{"compound": "Be2Si2AsP3", "space_group": "C2", "method": "DFT (r2SCAN)", "formation enthalpy [eV per atom]": -0.4}
{"compound": "Ru0.233Fe0.767Si", "space_group": "Pm-3m", "system": "substitutionally disordered alloy", "method": "DFT (r2SCAN)", "formation enthalpy [eV per atom]": -0.3}
{"compound": "La3Ir0.25Ta0.75O7", "space_group": "Cmcm", "system": "substitutionally disordered alloy", "method": "DFT (r2SCAN)", "formation enthalpy [eV per atom]": -3.4}
{"compound": "CoTi2S4", "space_group": "C2/m", "method": "DFT (r2SCAN)", "formation enthalpy [eV per atom]": -1.3}
{"compound": "Ag3BiS3", "space_group": "P2_1/c", "method": "DFT (r2SCAN)", "formation enthalpy [eV per atom]": -0.2}
{"compound": "Ti0.5Lu0.5B2", "space_group": "P6/mmm", "system": "substitutionally disordered alloy", "method": "DFT (r2SCAN)", "formation enthalpy [eV per atom]": -0.9}
{"compound": "ThS2Br2", "space_group": "P-1", "method": "r2SCAN+rVV10", "formation enthalpy [eV per atom]": -1.7}
{"compound": "AgBiS2 (silver bismuth sulphide)", "space_group": "R-3m", "method": "DFT (r2SCAN)", "formation enthalpy [eV per atom]": -0.3, "experiment": "AgBiS2 (phase not stated): formation enthalpy -118.6 kJ/mol (298 K, EMF)"}
{"compound": "GdTi0.5Cr0.5O3", "space_group": "Pnma", "system": "substitutionally disordered alloy", "method": "r2SCAN+U", "formation enthalpy [eV per atom]": -3.4}
{"compound": "YTaN2", "space_group": "Pnma", "method": "DFT (r2SCAN)", "formation enthalpy [eV per atom]": -1.6}
{"compound": "Sc0.369Y0.631N", "space_group": "Fm-3m", "system": "random alloy", "method": "DFT (r2SCAN)", "formation enthalpy [eV per atom]": -2.0}
{"compound": "Cu2ZnSn0.375Ge0.625S4", "space_group": "I-4", "system": "substitutionally disordered alloy", "method": "DFT (r2SCAN)", "formation enthalpy [eV per atom]": -0.6}
{"compound": "Bi2S2.25Se0.75", "space_group": "Pnma", "system": "random alloy", "method": "r2SCAN+rVV10", "formation enthalpy [eV per atom]": -0.4}
{"compound": "AlTiO3", "space_group": "P1", "method": "r2SCAN+U", "formation enthalpy [eV per atom]": -3.2}
{"compound": "Sr0.125Ca0.875V3O7", "space_group": "Pnma", "system": "substitutionally disordered alloy", "method": "r2SCAN+U", "formation enthalpy [eV per atom]": -2.7}
{"compound": "Ba2BiCoO6", "space_group": "I4/mmm", "method": "DFT (r2SCAN)", "formation enthalpy [eV per atom]": -2.0}
{"compound": "Hf2Si0.25Ga0.75", "space_group": "I4/mcm", "system": "substitutionally disordered alloy", "method": "DFT (r2SCAN)", "formation enthalpy [eV per atom]": -0.5}
{"compound": "AgIn3P2Se2", "space_group": "P-4m2", "method": "r2SCAN+rVV10", "formation enthalpy [eV per atom]": -0.4}
{"compound": "orthorhombic yttrium(III) fluoride", "space_group": "Pnma", "method": "DFT (r2SCAN)", "formation enthalpy [eV per atom]": -4.5, "experiment": "formation enthalpy -1718 kJ/mol, or -4.452 eV per atom (at 298 K)"}
{"compound": "Gd0.375Bi0.625VO4", "space_group": "I41/amd", "system": "random alloy", "method": "DFT (r2SCAN)", "formation enthalpy [eV per atom]": -2.5}